First-principles data

[SCAN+rVV10] BrH3O in R3m (remark: doubtful: it relaxed to a cell whose proportions differ from the given one's by over 8%): computed minimum direct band gap = 4.938 eV
[HSE06 hybrid DFT] Al4GaN5 in Immm, -2.4% biaxial strain in the (001) plane: computed minimum direct band gap = 4.666 eV
[HSE06 hybrid DFT] monoclinic Cu2GeS3 in Cc, +1.5% biaxial strain in the (010) plane, other dimensions held: computed minimum direct band gap = 1.239 eV, strain energy = 4.399 meV per atom, ⟨σ∥⟩ (tension positive) = 2.426 GPa [measured: unstrained Cu2GeS3 (Cc): band gap = 1.59 eV (exciton photoluminescence)]
[HISS] As4Ga5P in I-4: computed minimum direct band gap = 2.154 eV, direction-averaged hole mass mh (harmonic mean) = 0.174 m₀, G_VRH = 54.95 GPa, aggregate Young's modulus Y (VRH) = 135.0 GPa, C11 = 145.8 GPa, C12 = 46.13 GPa [measured: As4Ga5P (alloy, F-43m): band gap = 1.62 eV (300 K)]
[HSE06 hybrid DFT] BPSi2 in I-42d: computed minimum direct band gap = 0.972 eV
[DD-PBE0+SOC] TlF in P4/nmm, at 1 GPa: computed minimum direct band gap = 4.041 eV
[HSE06 hybrid DFT] LiTe2Y in R-3m: computed minimum direct band gap = 2.841 eV
[DD-r²SCANH] BiCl6InK2 in R3: computed minimum direct band gap = 4.176 eV
[GGA-PBEsol] Hf3O8Sn in C2/m: computed minimum direct band gap = 2.709 eV
[optB88-vdW] CdO4SnZn in Imma: computed minimum direct band gap = 0.542 eV
[GLLB-SC] Cd2Mg2S3Se in P3m1: computed minimum direct band gap = 2.743 eV
[HSE06 hybrid DFT] AlNaSe2 in C2: computed minimum direct band gap = 3.779 eV
[HSE06 hybrid DFT] CSScY in P-3m1 (remark: doubtful): computed minimum direct band gap = 1.061 eV
[rev-vdW-DF2] Ga2TeS in R3m, at 2 GPa: computed minimum direct band gap = 0.418 eV
[GGA-PBEsol] Al3P2As in I-4m2, +1% biaxial strain in the (001) plane: computed minimum direct band gap = 1.730 eV
[DD-RSH-CAM] BeTe in F-43m, +1% uniaxial strain along [001]: computed minimum direct band gap = 4.628 eV [measured: unstrained BeTe (zinc blende, F-43m): smallest direct gap = 4.1 eV (300 K, optical reflection)]